First-principles data

When intermetallic SrPdZn4 (space group P-6m2, no. 187) is calculated with DFT (PBEsol) (remark: without LO-TO splitting), the highest Γ-point phonon frequency is 211 cm-1.

We ran OFR2 on intermetallic MgScCu4 (space group F-43m, no. 216) and found that its D(E) averaged from about 0.2 eV below to about 0.2 eV above EF is 0.514 states/eV per atom.

When fluorite-type CoSi2 (space group Fm-3m) is calculated with HISS (remark: without LO-TO splitting), the highest Γ-point phonon frequency is 363 cm-1.

We ran DFT (PBEsol) on intermetallic TaNi (space group P21/m, no. 11) and found that its D(E) averaged from about 0.2 eV below to about 0.2 eV above EF is 1.034 states/eV per atom, its average electron speed at the Fermi level is 3.150 10⁵ m/s, its Voigt–Reuss–Hill shear modulus is 69.88 GPa, its aggregate Young's modulus Y (VRH) is 190.1 GPa, its intraband plasma frequency ωp (isotropic average) is 5.192 eV and its directionally averaged resistivity–mean free path product is 7.309 10⁻¹⁶ Ω m².

When ordered Zn0.5Cd0.5S0.25Se0.25Te0.5 (space group Fmm2, no. 42) is calculated with HSE06 hybrid DFT, the highest zone-center phonon frequency of the computed cell is 259.7 cm-1 and the ΔE_mix vs. I-42m Cd4SSeTe2 and I-42m Zn4SSeTe2 is 11.58 meV atom⁻¹.

We ran HISS on the scandium zirconium nitride ScZr3N4 (space group Pm-3m, no. 221) and found that its calculated band-gap energy is 0.0 eV.

We ran r2SCAN+D3(BJ)-ATM on Ba2Y2AgAuSe2Te4 (space group Amm2, no. 38) and found that its mean electronic dielectric constant ε∞ is 7.884 and its long-wavelength index of refraction (isotropic average) is 2.808.

We ran OFR2 on L12 FePd3 (space group Pm-3m) (+4.5% biaxial strain in the (110) plane) and found that its V/N is 15 A^3/atom.

When intermetallic Pt6CdAg3 (space group Pm, no. 6) (+1.5% (010) biaxial strain) is calculated with HSE12s, the D(E) averaged from about 0.2 eV below to about 0.2 eV above EF is 0.419 states/eV per atom and the mean in-plane normal stress in the tension-positive convention is 4.732 GPa.

We ran r2SCAN+SOC on intermetallic Au3Ag2Sn (space group R32, no. 155) (in the Au3In2Sn lattice) and found that its D(E) averaged from about 0.2 eV below to about 0.2 eV above EF is 0.347 states/eV per atom.

We ran HSE12 on intermetallic SrPtZn (space group P63/mmc, no. 194) (in the BaPtZn lattice) (remark: without LO-TO splitting) and found that its highest Γ-point phonon frequency is 164 cm-1.

When Y2CO (space group R-3m) is calculated with DFT (PBEsol) (remark: doubtful: the average over energy may be far from the value at the Fermi level itself, and can even change the other way), the D(E) averaged from about 0.4 eV below to about 0.4 eV above EF is 0.249 states/eV per atom.

We ran HISS on intermetallic LaCu4Pd (space group F-43m, no. 216) (remark: without LO-TO splitting) and found that its highest Γ-point phonon frequency is 246 cm-1.

When RbKS (space group P42/mmc) is calculated with MS-B86bl, the calculated band-gap energy is 2.6 eV.

When AuAs3O8 (space group C2/m, no. 12) is calculated with DFT (PBEsol) (remark: without LO-TO splitting), the highest Γ-point phonon frequency is 895 cm-1.

We ran rigid-ion Morse (force field) on Sr6ZrO8 (space group Fm-3m) and found that its isotropic aggregate VP is 5.176 km s⁻¹, its transverse sound velocity vt of the polycrystalline aggregate is 2.945 km s⁻¹ and its Debye temperature from elastic constants is 373.9 K.

We ran rVV10 on GeBi4Te7 (space group P-3m1, no. 164) (ε_[11-20] = -1.6%, uniaxial) and found that its V/N is 35 A^3/atom.

When the potassium silver zinc selenide K3AgZn2Se4 (space group Cm, no. 8) is calculated with HSE06 hybrid DFT (remark: doubtful: it includes the strain energy of another functional's geometry), the ΔEf is -0.9 eV atom⁻¹.

We ran r2SCAN+D3(BJ) on KB2SbO6 (space group R-3, no. 148) and found that its CBM effective mass is 0.81 m_e.

When intermetallic NbNi4 (space group I4/m, no. 87) is calculated with MACE-MPA-0 (machine-learned potential) (remark: without LO-TO splitting), the highest Γ-point phonon frequency is 220 cm-1.

We ran PBEsol+DMFT on the lithium niobium oxide LiNbO2 (space group P63/mmc, no. 194) (-2% (10-10) biaxial strain) and found that its largest persistent d-electron local moment in the paramagnet is 0.000 Bohr magnetons and its largest instantaneous d-shell moment m_inst is 1.510 Bohr magnetons.

When intermetallic HfTiMoCo (space group P4mm, no. 99) (in the HfTiMoPt lattice) is calculated with r2SCAN meta-GGA, the D(E) averaged from about 0.2 eV below to about 0.2 eV above EF is 0.895 states/eV per atom, the average electron speed at the Fermi level is 3.740 10⁵ m/s, the spin polarization near EF is -2.41 % and the maximum local spin moment is 1.374 Bohr magnetons.

We ran mBJ on ordered Mg0.25Zn0.75O (space group P3m1, no. 156) and found that its calculated lowest direct bandgap is 2.980 eV. As measured, Mg0.25Zn0.75O (alloy, wurtzite, P63mc) has a band gap of 3.8 eV (film, 300 K, optical absorption).

We ran HSE06 hybrid DFT on C49 TiSi2 (space group Cmcm) (+4.5% uniaxial strain along [001]) (remark: without LO-TO splitting) and found that its highest Γ-point phonon frequency is 438 cm-1.

When ordered Ga0.8Al0.2P0.6As0.4 (space group R3m, no. 160) (-3% (10-10) biaxial strain) is calculated with r2SCAN meta-GGA, the V/N is 20 A^3/atom.

When the platinum nickel sulfide PtNiS4 (space group C2/m, no. 12) is calculated with HSE06+D3(BJ), the calculated band-gap energy is 0.0 eV.

When ZrGa (space group P4/mmm) is calculated with DFT-LDA, the V/N is 18 A^3/atom. In experiments on ZrGa (I41/amd), the volume is 19.20 Å³/atom (diffraction).

When BaSeS (space group Cmcm, no. 63) is calculated with HSE06+D3, the calculated lowest direct bandgap is 2.117 eV.

We ran AM05 on the lanthanum palladium phosphide LaPdP (space group F-43m, no. 216) and found that its second-order elastic constant C44 is 0.35 GPa and its Poisson's ratio from the Hill-averaged bulk and shear moduli is 0.463.

We ran PET-OMat-S (machine-learned potential) on intermetallic Ta2AlCo5 (space group C222, no. 21) and found that its Voigt–Reuss–Hill shear modulus is 41.18 GPa, its aggregate Young's modulus Y (VRH) is 115.7 GPa, its highest zone-center phonon frequency of the computed cell is 369.8 cm-1, its ΔE_mix vs. I4/mmm TaAl3 and I4/mmm TaCo3 is -43.51 meV atom⁻¹, its Poisson's ratio from the Hill-averaged bulk and shear moduli is 0.404 and its isotropic aggregate VP is 4.781 km s⁻¹.

We ran DFT (PBEsol) on ordered PbGe0.25Sn0.75 (space group P2, no. 3) and found that its V/N is 36 A^3/atom.

When anti-NiAs-type NbN (ε_[0001] = -1.6%, uniaxial) is calculated with LDA (VWN), the calculated band-gap energy is 0.0 eV. As measured, unstrained NbN (phase not stated) has a band gap of 0 eV (a metal, no gap).